compound, space group, case, measured, functional, remark, result
Ti-Cu compound Ti2Cu, "I4/mmm, no. 139", "Hf(Ti), 1 of 18 replaced", -, DFT-r2SCAN, -, unit cell dimension a 2.937 angstrom; c 10.73 angstrom; ⟨d⟩ from the doped site to its 12 NNs 2.871 angstrom; lattice volume change on a per-atom basis 1.214 %
Ga3PO7, "R3m, no. 160", -, "a = 7.885, c = 6.727 Å (trigonal), density 4.807 g/cm³ (single crystal, 293 K, X-ray density, single-crystal XRD)", DFT (LDA), -, unit cell dimension a 7.843 angstrom; c 6.702 angstrom; density 4.914 g/cc; ⟨d_NN⟩ 1.705 angstrom; average nearest-neighbor distance around Ga (CN = 5) 1.917 angstrom
KNaVF6 (potassium sodium vanadium fluoride), "F-43m, no. 216", "Ta(V), 1 of 4 replaced", -, DFT-PBEsol, -, unit cell dimension a 8.303 angstrom; ⟨d⟩ from the doped site to its 6 NNs 1.905 angstrom; lattice volume change on a per-atom basis 3.378 %
HfFeGe (hafnium iron germanide), "P-62m, no. 189", -, a = 6.57 Å (Guinier powder X-ray diffraction), DFT-PBEsol, -, unit cell dimension a 6.445 angstrom; c 3.678 angstrom; density 11.56 g/cc; ⟨d_NN⟩ 2.515 angstrom; minimum distance between any two atoms 2.401 angstrom
InBi2SbTe6, -, 2D slab, -, DFT-PBE, -, unit cell dimension a 4.377 angstrom; cell parameter along the b axis 7.570 angstrom; thickness t measured between outermost atomic centres 7.471 angstrom
Ti-Au compound TiAu4, "C2/m, no. 12", "Nb(Ti), 1 of 6 replaced", -, DFT-PBE, -, unit cell dimension a 9.290 angstrom; cell parameter along the b axis 4.037 angstrom; c 6.567 angstrom; ⟨d⟩ from the doped site to its 12 NNs 2.903 angstrom; lattice volume change on a per-atom basis 0.445 %
La-Co-Al compound LaCoAl4, "Pmma, no. 51", -, "a = 7.701, b = 4.082, c = 7.023 Å (diffraction, on the paper's own axes)", DFT-PBEsol, -, unit cell dimension a 7.627 angstrom; cell parameter along the b axis 4.027 angstrom; c 6.924 angstrom
PbSrTi2O6 (lead strontium titanium oxide), "P4mm, no. 99", "Bi(Sr), 1 of 4 replaced", -, DFT-PBE, -, unit cell dimension a 3.918 angstrom; c 8.524 angstrom; ⟨d⟩ from the doped site to its 12 NNs 2.838 angstrom; lattice volume change on a per-atom basis 3.625 %
G-phase Ni16Ta6Si7, -, -, a = 11.215 Å (Th6Mn23 type (G phase)), DFT-PBEsol, -, unit cell dimension a 11.12 angstrom
rhombohedral AlLaO3, -, -, "a = 3.79 Å (rhombohedrally distorted perovskite, pseudo-cubic cell), density 6.532 g/cm³ (perovskite, from unit-cell volume)", DFT-PBE, -, unit cell dimension a 5.411 angstrom; c 13.19 angstrom; density 6.373 g/cc; ⟨d_NN⟩ 2.036 angstrom; minimum distance between any two atoms 1.922 angstrom
Cu4BN2Cl, "P4/mmm, no. 123", -, -, DFT-PBEsol, -, unit cell dimension a 3.925 angstrom; c 6.140 angstrom
ZnAl2O4 (zinc aluminum oxide), "Cmcm, no. 63", "In(Zn), 1 of 6 replaced", -, DFT-PBEsol, -, unit cell dimension a 2.815 angstrom; cell parameter along the b axis 9.289 angstrom; c 9.581 angstrom; ⟨d⟩ from the doped site to its 6 NNs 2.255 angstrom; lattice volume change on a per-atom basis 2.961 %
PtCoO2, R-3m, "Cu substituting for Co, 25% Cu", -, DFT-PBE, -, unit cell dimension a 2.873 angstrom; c 18.01 angstrom; ⟨d⟩ from the doped site to its 6 NNs 1.998 angstrom; lattice volume change on a per-atom basis 1.879 %
Zr-W-Ga compound ZrWGa6, "C2/m, no. 12", -, -, DFT-PBE, -, unit cell dimension a 9.643 angstrom; cell parameter along the b axis 3.866 angstrom; c 7.682 angstrom; cell angle beta (conventional cell) 113.3 deg
NiGa2S4, -, "Mn substituting for Ga in a sheet, 1 in 8", -, DFT-PBE, not the ground state, unit cell dimension a 3.653 angstrom; thickness t measured between outermost atomic centres 8.968 angstrom; ⟨d⟩ from the doped site to its 4 NNs 2.362 angstrom; ΔA_atom/A_atom -0.534 %
Al6PAs4Sb, "P3m1, no. 156", "Si(As) (site 3 of 4), 1 of 16 replaced", -, DFT-PBE, -, unit cell dimension a 4.071 angstrom; c 20.13 angstrom; ⟨d⟩ from the doped site to its 4 NNs 2.440 angstrom; lattice volume change on a per-atom basis -0.121 %